First-principles data

LDA predicts that Cs₂KAlH₆ in Fm-3m has an electron effective mass of 0.36 electron masses. r²SCAN gives Al3AsSb2 in Imm2 a calculated band gap of 1.35 eV. PBEsol gives MnCo₃Ga₄ in P4/mmm (uniaxial strain ∥ [001]: +2%) a lowest optical phonon at the zone centre (negative if imaginary) of 89.84 cm⁻¹. DSH predicts that 2H-SiC in P63mc (+1.2% shear strain between [11-20] and [1-100]) has a calculated smallest direct gap of 5.251 eV. Experimentally, unstrained SiC (3C, F-43m) has a smallest direct gap of 6.0 eV (298 K). r²SCAN predicts that Ti₆Ga₂C in P-62m has a volume of 14.7 Å³ per atom. DD-RSH-CAM gives CaO (uniaxial strain ∥ [110]: -3%) a calculated smallest direct gap of 7.318 eV. In the lab, unstrained CaO (NaCl structure, Fm-3m) shows a smallest direct gap of 6.88 eV (2 K, at X). r²SCAN predicts that ordered Hg₀.₈Zn₀.₂S in I-4m2 (uniaxial strain ∥ [100]: +0.5%) has a volume of 24.6 Å³ per atom. MACE-MPA-0 (machine-learned potential) predicts that YLuInO₂ in I4mm has a lowest optical phonon at the zone centre (negative if imaginary) of 43.83 cm⁻¹. DD-r²SCANH gives beta-PtO2 in Pnnm (-4.5% uniaxial strain along [001]) a calculated band gap of 1.49 eV. In the lab, PtO2 (P-3m1) shows a band gap of 1.8 eV (nanostructure, quoted from Jin et al.). BEEF-vdW predicts that La₂InSi in Amm2 has a volume of 29.6 Å³ per atom. PBEsol gives Ag2CuSbO4 in P1 (on the lattice of Ag2CuAsO4) a density of states within about 0.2 eV of the Fermi level of 0.258 states/eV per atom. r²SCAN gives cubic diamond (C) (biaxial ε_∥ = -2.4%, (110) plane) a volume of 5.4 Å³ per atom. Measurements on unstrained C (Fd-3m) find a volume of 5.67 Å³/atom (323 K, diffraction).